Computed values

Calculations on CaCrMnO4 (space group Pmn21) with r2SCAN yield a maximum atom-resolved spin moment of 3.710 Bohr magnetons.
With PBE, we obtain for W<sub>2</sub>VCrN<sub>4</sub> (space group Pmm2, no. 25) (uniaxial [100] strain of +1%) a density of states within about 0.4 eV of the Fermi energy of 0.553 states/eV per atom, an E<sub>strain</sub> of 1.421 meV atom⁻¹ and an applied uniaxial stress (σ > 0 for tension) of 4.801 GPa.
Calculations on SnWO5 (space group Pm) (-1.2% uniaxial strain along [001]) with PBE yield a volume per atom of 13.9 Å³/atom.
With WC, we obtain for TlCuAl<sub>2</sub>O<sub>4</sub> (space group P-6m2, no. 187) a net magnetic moment μ of 0.02 μB per atom.
Calculations on Tl<sub>2</sub>TeCl<sub>6</sub> (space group Fm-3m, no. 225) (uniaxial [001] strain of +1%) with PBEsol yield a theoretical band gap of 2.17 eV.
With PBEsol+D3(BJ), we obtain for Ba<sub>2</sub>CdGeO<sub>5</sub> (space group Pmm2, no. 25) a theoretical band gap of 0.00 eV.
With r2SCAN, we obtain for an ultrathin sheet of PdTiMoSe<sub>6</sub> (strained +2.4% along both in-plane axes) a theoretical band gap of 0.00 eV.
Calculations on TiBi<sub>2</sub>AlO<sub>6</sub> (space group R3, no. 146) with MACE-MPA-0 (machine-learned potential) yield a formation enthalpy of -2.20 eV atom⁻¹.
Calculations on LuGaO<sub>3</sub> (space group P6<sub>3</sub>/mmc, no. 194) (lattice fixed to that of LuAlO<sub>3</sub>) with PBE yield a directional harmonic mean hole mass ⟨1/m<sub>h</sub>*⟩⁻¹ of 1.178 m0.
With PBEsol+U, we obtain for ordered PbHf<sub>0.5</sub>Ti<sub>0.5</sub>O<sub>3</sub> (space group P4mm, no. 99) (remark: doubtful: it includes the strain energy of another functional's geometry) an energy difference ΔE with respect to the P4/mmm phase of -28.07 meV atom⁻¹.
Calculations on SrZnO<sub>2</sub> (space group P3m1, no. 156) (at 0.5 gigapascals) with rigid-ion Morse (force field) (remark: doubtful: it relaxed to a cell whose proportions differ from the given one's by over 8%) yield an elastic constant C<sub>11</sub> of 71.29 GPa, an elastic constant C<sub>12</sub> of 51.14 GPa, an elastic constant C<sub>13</sub> of 58.34 GPa, an elastic constant C<sub>33</sub> of 177.0 GPa and an elastic constant C<sub>44</sub> of -20.90 GPa.
With PBE, we obtain for ZrTiTaN<sub>3</sub> (space group P3m1, no. 156) a density of states within about 0.4 eV of the Fermi energy of 0.398 states/eV per atom.
With rev-vdW-DF2, we obtain for GaAlBN<sub>3</sub> (space group Cmcm, no. 63) an electron effective mass m* of 0.38 m0.
With PBEsol, we obtain for Ti<sub>3</sub>Co<sub>3</sub>Ge<sub>2</sub>Si (space group P-6, no. 174) (biaxial ε<sub>∥</sub> = -1%, (0001) plane) a strain perpendicular to the (0001) plane of 1.002 %.
Calculations on ordered In<sub>0.5</sub>Al<sub>0.5</sub>Sb (space group R3m, no. 160) with PBE (remark: doubtful: it includes the strain energy of another functional's geometry) yield a total energy with respect to the F-43m-ordered phase of 0.044 meV atom⁻¹.
Calculations on VBr<sub>3</sub> (space group R-3, no. 148) with rev-vdW-DF2 yield a maximum atom-resolved spin moment of 1.914 Bohr magnetons.
With PBEsol, we obtain for Ruddlesden-Popper Sr<sub>2</sub>TiO<sub>4</sub> a lowest ω<sub>opt</sub>(Γ) (< 0 if imaginary) of 114.1 cm⁻¹.
With PBE, we obtain for TaAlCo<sub>4</sub> (space group F-43m, no. 216) a volume per atom of 12.1 Å³/atom.
Calculations on Sr<sub>2</sub>HfPbO<sub>6</sub> (space group Fm-3m, no. 225) with MACE-MPA-0 (machine-learned potential) yield a bulk modulus B<sub>0</sub> of 144 GPa.
Calculations on SnSi<sub>5</sub> (space group I-4m2, no. 119) with LDA yield a volume per atom of 21.5 Å³/atom.
Calculations on Sc<sub>2</sub>AlN<sub>3</sub> (space group P-3m1, no. 164) (uniaxial [0001] strain of +0.8%) with CHGNet 0.3.0+D3(BJ) (machine-learned potential) yield an E<sub>strain</sub> of 0.588 meV atom⁻¹ and an applied uniaxial stress (σ > 0 for tension) of 2.379 GPa.
Calculations on Cr2P (space group I41/amd) with PBE (remark: doubtful) yield a volume per atom of 12.7 Å³/atom. Experiment gives Cr2P (Imm2) a volume of 12.10 Å³/atom (diffraction).
With PBEsol, we obtain for ScAuO<sub>2</sub> (space group R-3m, no. 166) (at 10 gigapascals) a lattice parameter a of 3.126 Å, a lattice parameter c of 18.05 Å, a density of 8.936 g cm⁻³, an average nearest-neighbor distance ⟨d<sub>NN</sub>⟩ of 2.019 Å and an average nearest-neighbor distance at the 6-coordinate Sc site of 2.065 Å.
With AM05, we obtain for Mg3ZnSeTe3 (space group R3m) a directional harmonic mean hole mass ⟨1/m<sub>h</sub>*⟩⁻¹ of 0.381 m0.
With PBEsol+D3, we obtain for NaLiMg2F6 (space group Amm2) (+2% biaxial strain in the (100) plane) an E<sub>strain</sub> of 3.463 meV atom⁻¹ and an average of the two in-plane principal stresses (tension taken as positive) of 2.488 GPa.
With PET-OMat-S (machine-learned potential), we obtain for HfO<sub>2</sub> (space group Pa-3, no. 205) a volume per atom of 11.6 Å³/atom. In experiments on HfO2 (P21/c), the volume is 11.53 Å³/atom (diffraction).
With PBEsol, we obtain for HfNb<sub>2</sub> (space group Fd-3m, no. 227) a lowest ω<sub>opt</sub>(Γ) (< 0 if imaginary) of 91.63 cm⁻¹.
With SevenNet-l3i5 (machine-learned potential), we obtain for PtAuIn<sub>2</sub>Ge<sub>2</sub> (space group R-3m, no. 166) (uniaxial [11-20] strain of +0.8%) an E<sub>strain</sub> of 0.152 meV atom⁻¹ and an applied uniaxial stress (σ > 0 for tension) of 0.267 GPa.
Calculations on an ultrathin sheet of ScSbSe<sub>2</sub>Te with r2SCAN (remark: doubtful) yield a conduction band minimum below the vacuum level of 4.89 eV.
With PBEsol, we obtain for GeSiC (space group Imm2, no. 44) (biaxial ε<sub>∥</sub> = +2%, (001) plane) a density of states within about 0.2 eV of the Fermi energy of 0.055 states/eV per atom and an average of the two in-plane principal stresses (tension taken as positive) of 4.296 GPa.
Calculations on InAuS<sub>3</sub> (space group Cc, no. 9) (biaxial ε<sub>∥</sub> = -0.75%, (001) plane) with PBEsol yield an E<sub>strain</sub> of 0.663 meV atom⁻¹ and an average of the two in-plane principal stresses (tension taken as positive) of -0.391 GPa.
With PET-MAD-S 1.6 (machine-learned potential), we obtain for ordered Sn<sub>0.125</sub>Si<sub>0.375</sub>Ge<sub>0.5</sub> (space group P-4m2, no. 115) a lowest ω<sub>opt</sub>(Γ) (< 0 if imaginary) of 61.33 cm⁻¹.